Computed values

Task: estimate the r2SCAN meta-GGA result for Ta₂Si₃C₅ (P3m1) (-2.25% uniaxial strain along [0001], other dimensions held).
Answer: calculated bandgap energy 0.00 eV

Q: What does HSE06 hybrid DFT give for ScGe₂ (Cmcm) (+3.6% uniaxial strain along [001])?
A: The calculated bandgap energy is 0.00 eV.
Experimentally, unstrained ScGe2 (Cmcm) has a band gap of 0 eV (a metal, no gap).

Q: What does HSE06 hybrid DFT give for PdNbTiZr (Cmm2)?
A: The calculated bandgap energy is 0.00 eV.

Q: What does DFT (PBEsol) give for Ca4TeSeF4 (Cmmm) (+3% biaxial strain in the (001) plane, other dimensions held)?
A: The calculated bandgap energy is 2.01 eV.

Q: What does DFT (PBEsol) give for ZnMg₃Se₄ (P4/mmm)?
A: The calculated bandgap energy is 0.29 eV.

Task: estimate the r2SCAN meta-GGA result for InAg₂PdCo (P3m1).
Answer: calculated bandgap energy 0.00 eV

Q: What does optB86b-vdW give for In2CuO4 (I4/mmm)?
A: The calculated bandgap energy is 0.00 eV.

Q: What does HISS give for NiV₅ (Cmmm) (at 1.5 GPa)?
A: The calculated bandgap energy is 0.00 eV.